{"compound": "BaSr", "space_group": "Pm-3m", "method": "r²SCAN", "formation energy [eV/atom]": 0.02}
{"compound": "CaThF6", "space_group": "I213", "method": "r²SCAN", "theoretical band gap [eV]": 6.98}
{"compound": "demicheleite-(Cl) (bismuth thiochloride)", "method": "r2SCAN+rVV10", "remark": "without LO-TO splitting", "highest zone-center phonon frequency [cm-1]": 298}
{"compound": "KCo2P2", "space_group": "I4/mmm", "method": "r²SCAN", "volume [Å³/atom]": 17.5}
{"compound": "samarium(III) hydride (SmH3)", "space_group": "I4/mmm", "system": "temperature: 600", "method": "a constant relaxation time in r2SCAN with spin-orbit coupling", "Seebeck coefficient without doping at 600 K [μV/K]": -130}
{"compound": "tetragonal titanium(II) hydride", "method": "phonons alone in r2SCAN, at 300 K", "mean free path of electrons at 300 K in r2SCAN [nm]": 7.6}
{"compound": "Lu2IrPd", "space_group": "Fm-3m", "method": "linear response in PBEsol", "electron-phonon coupling λ": 0.17}
{"compound": "Ra2Ba3Ge3", "space_group": "Fmmm", "method": "r²SCAN", "density [g/cm³]": 5.66, "cohesive energy [eV/atom]": 3.15, "states at Fermi level [per eV per atom]": 0.268}
{"compound": "LuAgTe2", "space_group": "R-3m", "method": "r2SCAN+rVV10", "lowest optical vibration at Γ [cm⁻¹]": 47, "top vibration frequency [cm⁻¹]": 158}
{"compound": "Dy3BiGe3S12", "space_group": "P1", "method": "r²SCAN", "formation energy [eV/atom]": -1.18}
{"compound": "CoNiP", "space_group": "P4/nmm", "method": "r²SCAN", "net magnetic moment [μB/atom]": 0.00}
{"compound": "rhodium(III) oxide hydroxide (RhO(OH))", "space_group": "Pmn21", "method": "r²SCAN", "remark": "without LO-TO splitting", "highest zone-center phonon frequency [cm-1]": 1819}
{"compound": "Li3TlCl6", "space_group": "C2/m", "method": "r2SCAN+rVV10", "volume [Å³/atom]": 20.9}
{"compound": "Ba2ZnTeO6", "space_group": "Fm-3m", "method": "GW (G0W0@r2SCAN)", "theoretical band gap [eV]": 3.12, "experiment": "Ba2ZnTeO6 (12-layer polytype, R-3m): band gap = 3.52 eV (powder, UV-visible absorption)"}
{"compound": "Nb2BN", "space_group": "Cmcm", "method": "PBEsol", "rise of pressure for each kelvin at fixed volume and 300 K by PBEsol [MPa/K]": 5.18}
{"compound": "RuRhSb2", "space_group": "P21", "method": "r2SCAN+rVV10", "volume [Å³/atom]": 17.8}
{"compound": "CaSiP2", "space_group": "P212121", "method": "r²SCAN", "formation energy [eV/atom]": -0.81}
{"compound": "scandium(III) bromide (ScBr3)", "space_group": "R-3", "method": "r2SCAN+rVV10", "formation energy [eV/atom]": -1.95, "experiment": "formation enthalpy = -179.4 kcal/mol (298 K)"}
{"compound": "Na7Al3O8", "space_group": "P-1", "method": "the Bethe-Salpeter equation (on r2SCAN's bands)", "total oscillator strength of the first bright exciton [per nm³]": 0.14, "height of the lowest singlet exciton above the lowest triplet [meV]": 158.8, "best-polarised oscillator strength of the first bright exciton [per nm³]": 0.4, "binding energy of the lowest singlet exciton by the Bethe-Salpeter equation [eV]": 0.934, "height of the first bright exciton above the lowest singlet [meV]": 22, "separation of the lowest singlet from the first that isn't dark [meV]": 22}
{"compound": "sodium cuprate(III) (NaCuO2)", "space_group": "C2/m", "method": "HSE06", "net magnetic moment [μB/atom]": 0.00}
{"compound": "B11 TiAg", "space_group": "P4/nmm", "method": "PBEsol", "formation energy [eV/atom]": -0.08, "experiment": "formation enthalpy = -0.01658 eV/atom (powder, direct synthesis calorimetry)"}
{"compound": "Li5Pt2", "space_group": "Cmmm", "method": "r2SCAN+rVV10, from the Fermi surface", "mean plasma frequency [eV]": 5.65}
{"compound": "ThSb2N", "space_group": "I4/mmm", "method": "r2SCAN+rVV10", "formation energy [eV/atom]": -1.02}
{"compound": "KNaTe", "space_group": "Pnma", "method": "r2SCAN+rVV10", "net magnetic moment [μB/atom]": 0.00}
{"compound": "ScSbO4", "space_group": "Cmmm", "method": "r²SCAN", "electronic permittivity": 4.14, "lowest optical vibration at Γ [cm⁻¹]": 125, "highest vibration at Γ, with the longitudinal shift [cm⁻¹]": 837}
{"compound": "Ac3CuCl3", "space_group": "Pm-3m", "method": "r2SCAN+rVV10", "formation energy [eV/atom]": -1.62}
{"compound": "LiCaAcN2", "space_group": "P3m1", "method": "r²SCAN", "electronic permittivity": 6.25}
{"compound": "silver zinc phosphate (AgZnPO4)", "space_group": "I-4", "method": "PBEsol", "remark": "without LO-TO splitting", "highest zone-center phonon frequency [cm-1]": 975}
{"compound": "Rb4GeSi2Te6", "space_group": "P1", "method": "r²SCAN", "volume [Å³/atom]": 39.7}
{"compound": "bismuth(III) fluoride (BiF3)", "space_group": "Cmcm", "method": "rev-vdW-DF2", "volume [Å³/atom]": 13.7, "experiment": "BiF3 (Fm-3m): volume = 12.10 Å³/atom (295 K, diffraction)"}
{"compound": "LiCu3Se2", "space_group": "C2/m", "method": "r2SCAN+rVV10", "net magnetic moment [μB/atom]": 0.00}
{"compound": "Sr2Ca2Hg", "space_group": "I4/mmm", "method": "r2SCAN, from the optical spectrum", "plasma energy of the free electrons [eV]": 3.72}